DFT (LDA) predicts that a neutral As interstitial in SrRhAs in P63/mmc (24-atom cell, from the pure elements) (remark: doubtful: it includes the strain energy of another functional's geometry) has a defect formation enthalpy ΔH_f of -0.09 eV.

DFT-PBEsol gives the Mg8 Pd2 Sn3(100) surface in Cmmm (13.0 Å thick film) a work function of 3.89 eV.

r2SCAN+D3(BJ)+SOC gives a neutral Hf vacancy in Sr2HfAlO6 in Fm-3m (40-atom cell) a mean density of states in a window of roughly ±0.4 eV centred on E_F of 0.802 states/eV per atom.

HISS predicts that a substitutional Pb impurity at the Ca site (4-fold site) in Ca5 H1 Sn3 in Fmmm (on 1 of 20 sublattice sites) has a mean density of states in a window of roughly ±0.4 eV centred on E_F of 0.300 states/eV per atom.

DFT-PBEsol gives Pb substituting for Na (site 1 of 2) in Na2AcYSe4 in P2/m (1 in 8) a substitution energy E_sub of 2.14 eV.

DFT-PBEsol predicts that Al1 Ge1 Nd1 Si1 in P3m1 has a mean density of states in a window of roughly ±0.4 eV centred on E_F of 1.640 states/eV per atom, a spin polarisation near the Fermi level of 82.90 %, a largest atomic spin magnetic moment of 3.280 μ_B and a mixing energy relative to NdAlSi2 and NdAlGe2 in the P-3m1 structure of 9.352 meV per atom.

DFT (LDA) predicts that the In2 Sn1(001) surface in C2/m (13.0 Å thick film) has a work function of 4.37 eV.

DFT-PBEsol predicts that a neutral Pd vacancy in La2 Pd1 Si3 in Fmmm (supercell of 24 atoms) has a mean density of states in a window of roughly ±0.4 eV centred on E_F of 0.477 states/eV per atom.

PET-MAD-S 1.6+D3(BJ) (machine-learned potential) predicts that Mg2CdHg5Se2Te6 in P1 has an incompressibility of 41 GPa.

r2SCAN+SOC predicts that a substitutional Nb impurity at the Ta site (site 3 of 3) in C2 Ta1 V1 in P3 (on 1 of 9 sublattice sites) has a substitution energy E_sub of 0.12 eV.

DFT-r2SCAN gives the Ga1 Ni2 Ti2(100) surface in P4/mbm (10.0 Å thick film) an average nearest-neighbour interatomic distance of 2.452 angstrom, a film thickness t from the outermost nuclear positions of 8.597 angstrom and a shortest interatomic distance of 2.362 angstrom.

DFT (LDA) predicts that the Al2 Sc3 Zn1(110) surface in P4/mmm (9.3 Å thick film) has a work function of 3.85 eV.

MACE-MPA-0 (machine-learned potential) gives a neutral Y-on-Ga antisite (8-fold site) in Ga3 In1 Pt4 Y2 in P-4m2 (vs. pure elements, 30 atoms/cell) a defect formation enthalpy ΔH_f of 0.13 eV.

DFT-HSE06 gives Co1 Cr1 O4 in Cmcm a unit cell dimension a of 5.460 angstrom, a unit cell dimension b of 8.343 angstrom, a unit-cell parameter c of 6.398 angstrom, a calculated density of 3.986 g/cm3, an average nearest-neighbour interatomic distance of 1.695 angstrom and a shortest interatomic distance of 1.594 angstrom. As measured, it has a = 5.524, b = 8.308 Å (powder, X-ray diffraction, on the paper's own axes). As measured, Co1 Cr1 O4 (phase not stated) has a density of 4 g/cm³ (298 K).

DFT-HSE06 predicts that a neutral Mo-on-P antisite (site 3 of 6) in As2 Mo3 P6 W1 in Cm (vs. pure elements, 36 atoms/cell) (remark: doubtful: it includes the strain energy of another functional's geometry) has a defect formation enthalpy ΔH_f of 2.87 eV.

DFT-PBEsol predicts that a neutral Se vacancy (3-fold site) in a sheet of Mg2Al2S2Se3 (36-atom cell) has an E_vac − E_VBM of 4.81 eV.